Calculated properties

MoTa$_{2}$N$_{3}$ (P$\bar{6}$m2) by PET-OMAD-S (machine-learned potential) -> elastic stiffness c44 169.3 GPa, Poisson's ratio (Voigt–Reuss–Hill average) 0.264, polycrystalline P-wave velocity 6.540 km s⁻¹, polycrystalline transverse sound velocity 3.706 km s⁻¹, Debye temperature from elastic constants 562.3 K
defect chalcopyrite Ga$_{2}$ZnTe$_{4}$ (I$\bar{4}$) by PET-OMAD-S (machine-learned potential) -> elastic stiffness c44 27.90 GPa, maximum zone-centre phonon frequency ω$_{max}$ of the modelled cell 212.8 cm-1, Poisson's ratio (Voigt–Reuss–Hill average) 0.240, polycrystalline P-wave velocity 3.243 km s⁻¹, polycrystalline transverse sound velocity 1.896 km s⁻¹, Debye temperature from elastic constants 202.6 K
SnPdAuIn (P3m1) by SevenNet-0 (machine-learned potential) -> elastic stiffness c44 17.09 GPa, Poisson's ratio (Voigt–Reuss–Hill average) 0.431
TiHfCAs (P3m1) by PET-MAD-S 1.6 (machine-learned potential) -> elastic stiffness c44 77.12 GPa, Poisson's ratio (Voigt–Reuss–Hill average) 0.264, polycrystalline P-wave velocity 5.363 km s⁻¹, polycrystalline transverse sound velocity 3.039 km s⁻¹, Debye temperature from elastic constants 411.9 K
AlCuTi$_{2}$ (P4/mmm) by MACE-MPA-0 (machine-learned potential) -> elastic stiffness c44 89.43 GPa, Poisson's ratio (Voigt–Reuss–Hill average) 0.314, polycrystalline P-wave velocity 6.198 km s⁻¹, polycrystalline transverse sound velocity 3.227 km s⁻¹, Debye temperature from elastic constants 432.9 K
rhombohedral LiNO3 (R-3c) by PBEsol -> elastic stiffness c44 20.94 GPa, maximum zone-centre phonon frequency ω$_{max}$ of the modelled cell 1409 cm-1, Poisson's ratio (Voigt–Reuss–Hill average) 0.232, polycrystalline P-wave velocity 5.821 km s⁻¹, polycrystalline transverse sound velocity 3.439 km s⁻¹, Debye temperature from elastic constants 536.5 K
PdS (P4$_{2}$/mmc) by PBE -> elastic stiffness c44 14.40 GPa, Poisson's ratio (Voigt–Reuss–Hill average) 0.401, polycrystalline P-wave velocity 4.628 km s⁻¹, polycrystalline transverse sound velocity 1.879 km s⁻¹, Debye temperature from elastic constants 236.3 K
W$_{2}$TaTi (P4/mmm) by EAM (force field) -> elastic stiffness c44 121.2 GPa, Poisson's ratio (Voigt–Reuss–Hill average) 0.300, polycrystalline P-wave velocity 4.877 km s⁻¹, polycrystalline transverse sound velocity 2.606 km s⁻¹, Debye temperature from elastic constants 339.2 K
rhombohedral Bi by PBEsol -> elastic stiffness c44 10.74 GPa, Poisson's ratio (Voigt–Reuss–Hill average) 0.334, polycrystalline P-wave velocity 2.409 km s⁻¹, polycrystalline transverse sound velocity 1.202 km s⁻¹, Debye temperature from elastic constants 123.5 K; vs expt.: C44 = 11.3 GPa (single crystal, 293 K, ultrasonic), Poisson's ratio = 0.3336 (polycrystal, 298 K), longitudinal speed of sound = 2.18 km/s (polycrystal, 293 K), transverse speed of sound = 1.1 km/s (polycrystal, 293 K), Debye temperature = 116 K (bulk value, not surface)
InGaBP$_{3}$ (P3m1) by PET-OMat-S (machine-learned potential) -> elastic stiffness c44 41.83 GPa, Poisson's ratio (Voigt–Reuss–Hill average) 0.266, empirically predicted hardness H$_{V}$ 6.730 GPa, polycrystalline P-wave velocity 5.822 km s⁻¹, polycrystalline transverse sound velocity 3.289 km s⁻¹, Debye temperature from elastic constants 405.6 K
zircon-type LuPO$_{4}$, at 3 GPa by PET-OMAD-S (machine-learned potential) -> elastic stiffness c44 29.11 GPa, Poisson's ratio (Voigt–Reuss–Hill average) 0.307, polycrystalline P-wave velocity 5.130 km s⁻¹, polycrystalline transverse sound velocity 2.706 km s⁻¹, Debye temperature from elastic constants 401.3 K; vs expt.: LuPO4 (I41/amd) at ambient pressure: C44 = 84.6 GPa (Brillouin scattering), Poisson's ratio = 0.31 (Hill average of elastic constants measured by Brillouin scattering), longitudinal speed of sound = 6.4 km/s (as a Hill average, from the elastic constants), transverse speed of sound = 3.35 km/s (as a Hill average, from the elastic constants), Debye temperature = 495 K (as a Hill average, from the elastic constants)
B2 AlNi (Pm$\bar{3}$m), at 7.5 GPa by PBEsol -> elastic stiffness c44 146.8 GPa, Poisson's ratio (Voigt–Reuss–Hill average) 0.312, polycrystalline P-wave velocity 7.163 km s⁻¹, polycrystalline transverse sound velocity 3.747 km s⁻¹, Debye temperature from elastic constants 556.6 K; vs expt.: AlNi (CsCl type (B2), Pm-3m) at ambient pressure: Poisson's ratio = 0.31; AlNi (Pm-3m) at ambient pressure: C44 = 116.8 GPa (single crystal)
SnPb$_{2}$S$_{2}$Se (I4/mmm) by LDA -> elastic stiffness c44 19.71 GPa, Poisson's ratio (Voigt–Reuss–Hill average) 0.266, polycrystalline P-wave velocity 3.813 km s⁻¹, polycrystalline transverse sound velocity 2.153 km s⁻¹, Debye temperature from elastic constants 244.6 K
L11 CuNi by PET-OMAD-S (machine-learned potential) -> elastic stiffness c44 59.58 GPa, Poisson's ratio (Voigt–Reuss–Hill average) 0.324, polycrystalline P-wave velocity 5.552 km s⁻¹, polycrystalline transverse sound velocity 2.835 km s⁻¹, Debye temperature from elastic constants 428.4 K
Hf2Si (I4/mcm) by PET-OMAD-S (machine-learned potential) -> elastic stiffness c44 89.67 GPa, Poisson's ratio (Voigt–Reuss–Hill average) 0.244, polycrystalline P-wave velocity 4.418 km s⁻¹, polycrystalline transverse sound velocity 2.572 km s⁻¹, Debye temperature from elastic constants 322.8 K
WSrS$_{4}$ (I4$_{1}$/a) by PET-OMAD-S (machine-learned potential) -> elastic stiffness c44 15.13 GPa, Poisson's ratio (Voigt–Reuss–Hill average) 0.344, polycrystalline P-wave velocity 3.524 km s⁻¹, polycrystalline transverse sound velocity 1.719 km s⁻¹, Debye temperature from elastic constants 196.5 K
Al4AsP3 (P-4m2) by PET-MAD-S 1.6 (machine-learned potential) -> elastic stiffness c44 59.90 GPa, Poisson's ratio (Voigt–Reuss–Hill average) 0.250, empirically predicted hardness H$_{V}$ 6.915 GPa, polycrystalline P-wave velocity 7.114 km s⁻¹, polycrystalline transverse sound velocity 4.109 km s⁻¹, Debye temperature from elastic constants 491.5 K
Al$_{2}$PN (R3m) by PET-OMAD-S (machine-learned potential) -> elastic stiffness c44 42.10 GPa, Poisson's ratio (Voigt–Reuss–Hill average) 0.317, empirically predicted hardness H$_{V}$ 7.243 GPa, polycrystalline P-wave velocity 8.069 km s⁻¹, polycrystalline transverse sound velocity 4.177 km s⁻¹, Debye temperature from elastic constants 565.2 K
GeSi$_{5}$ (I$\bar{4}$m2) by PET-OMAD-S (machine-learned potential) -> elastic stiffness c44 60.56 GPa, Poisson's ratio (Voigt–Reuss–Hill average) 0.257, empirically predicted hardness H$_{V}$ 7.357 GPa, polycrystalline P-wave velocity 7.184 km s⁻¹, polycrystalline transverse sound velocity 4.107 km s⁻¹, Debye temperature from elastic constants 497.1 K
In$_{2}$ScYN$_{4}$ (I$\bar{4}$m2) by PET-OMat-S (machine-learned potential) -> elastic stiffness c44 109.8 GPa, Poisson's ratio (Voigt–Reuss–Hill average) 0.258, polycrystalline P-wave velocity 6.550 km s⁻¹, polycrystalline transverse sound velocity 3.741 km s⁻¹, Debye temperature from elastic constants 524.0 K
wurtzite HgSe by PBEsol -> elastic stiffness c44 11.79 GPa, Poisson's ratio (Voigt–Reuss–Hill average) 0.374, polycrystalline P-wave velocity 2.951 km s⁻¹, polycrystalline transverse sound velocity 1.323 km s⁻¹, Debye temperature from elastic constants 144.5 K; vs expt.: HgSe (F-43m): Poisson's ratio = 0.361 (isotropic average of measured elastic constants), Debye temperature = 151 K (from elastic constants, 10 MHz pulse-echo elastic constants)
NaI (Fm$\bar{3}$m), at 1.5 GPa by PBEsol -> elastic stiffness c44 7.28 GPa, Poisson's ratio (Voigt–Reuss–Hill average) 0.298, polycrystalline P-wave velocity 3.119 km s⁻¹, polycrystalline transverse sound velocity 1.673 km s⁻¹, Debye temperature from elastic constants 178.2 K; vs expt.: NaI (Fm-3m) at ambient pressure: C44 = 7.37 GPa (single crystal, 293 K, ultrasonic), Poisson's ratio = 0.28 (single crystal, 300 K, isotropic average of handbook single-crystal elastic constants), longitudinal speed of sound = 2.72 km/s (298 K); NaI (NaCl structure, Fm-3m) at ambient pressure: transverse speed of sound = 1.518 km/s (polycrystal, derived from elastic constants and density, VRH average); NaI (rocksalt, Fm-3m) at ambient pressure: Debye temperature = 164 K (calorimetric, low-temperature limit)
Ga$_{3}$Li (Pm$\bar{3}$m) by PBEsol -> elastic stiffness c44 19.65 GPa, Poisson's ratio (Voigt–Reuss–Hill average) 0.312, polycrystalline P-wave velocity 3.900 km s⁻¹, polycrystalline transverse sound velocity 2.040 km s⁻¹, Debye temperature from elastic constants 270.0 K
ordered CdS$_{0.5}$Te$_{0.5}$ (P3m1) by PBEsol -> elastic stiffness c44 11.79 GPa, Poisson's ratio (Voigt–Reuss–Hill average) 0.369, polycrystalline P-wave velocity 3.509 km s⁻¹, polycrystalline transverse sound velocity 1.601 km s⁻¹, Debye temperature from elastic constants 174.2 K